Simulation summary

compound; symmetry; case; theory; remark; result; experiment
TiS₂Br₂; C2/m, #12; -; HSE06+D3; -; "ρ 3.675 g/cc; nearest-neighbor distance averaged over all atoms 2.319 angstrom; a 6.558 angstrom; b-axis length 11.45 angstrom; cell length c 7.054 angstrom; β (conventional cell) 112.0 degrees"; -
Nb3Au2; I4/mmm; -1.2% biaxial strain in the (001) plane; HSE06; -; "mean density of states in a window of roughly ±0.2 eV centred on EF 0.517 states/eV per atom; elastic strain energy 4.747 meV atom⁻¹; mean in-plane stress σ∥ (positive = tensile) -3.577 GPa"; -
MgCN₂; R-3m, #166; +2% biaxial strain in (0001), no Poisson relaxation; MACE-MPA-0 (machine-learned potential); -; "elastic strain energy 6.655 meV atom⁻¹; mean in-plane stress σ∥ (positive = tensile) 4.416 GPa"; -
WTiRh6; P-6m2; -; r2SCAN; -; "phonon-induced electrical resistivity parallel to the basal plane at 300 K 14.13 μΩ-cm; ρc (phonon-limited, 300 K) 13.22 μΩ-cm; electron-phonon coupling constant λ 0.316; electron MFP at 300 K 8.476 nm"; -
BeZn4Se5; I-4; -; r2SCAN; doubtful; "average κL at 300 K 13.66 W/m·K; lattice thermal conductivity parallel to c (300 K) 13.65 W/m·K; lattice thermal conductivity (κxx + κyy + κzz)/3 at 300 K with one isotope per element 14.37 W/m·K"; -
SnTlCl₃; R-3, #148; -; HSE06+BSE; -; "binding energy of the first direct exciton 0.744 eV; refractive index at 589 nm including excitonic effects 2.351"; -
tetragonal rutile VO₂; -; pressurized to 5 GPa; r2SCAN; -; "a 4.509 angstrom; cell length c 2.815 angstrom; ρ 4.814 g/cc; nearest-neighbor distance averaged over all atoms 1.902 angstrom; smallest first-neighbour distance of vanadium 1.902 angstrom; longest V bond length in the first coordination shell 1.909 angstrom"; "VO2 (rutile, P42/mnm) at ambient pressure: a = 4.53, c = 2.869 Å (tetragonal high-temperature phase); VO2 (tetragonal, P42/mnm) at ambient pressure: density = 4.65 g/cm³ (theoretical density)"
LuSF; P4/nmm, #129; -; r2SCAN; -; average volume per atom 15.3 Å^3/atom; LuSF (R-3m): volume = 18.72 Å³/atom (diffraction)
InGaZnSc; Pmmm, #47; -; LDA; -; average volume per atom 17.4 Å^3/atom; -
Cr₂LaSi₂C; P4/mmm, #123; uniaxial strain ε = +1% along [001]; LDA; -; average volume per atom 14.0 Å^3/atom; -
InAlK₂O₄; P2/m, #10; -; PBEsol; -; calculated energy band gap 2.80 eV; -
Zn₂CuZr₃; P4/mmm, #123; -; OFR2; doubtful: it includes the strain energy of another functional's geometry; formation energy -0.23 eV/atom; -
NiB₂; P6₃/mmc, #194; -; PET-MAD-S 1.6 (machine-learned potential); -; average volume per atom 8.0 Å^3/atom; -
OsFrF₆; R-3, #148; -; HISS; doubtful; conduction-band effective mass 6.39 m_0; -
RhLuH₆; R-3m, #166; -; SevenNet-0 (machine-learned potential); without LO-TO splitting; highest optical phonon frequency at Γ 1881 cm^-1; -
Sb₂S₂Se; R-3m, #166; -; SevenNet-0+D3(BJ) (machine-learned potential); -; bulk modulus B0 26 GPa; -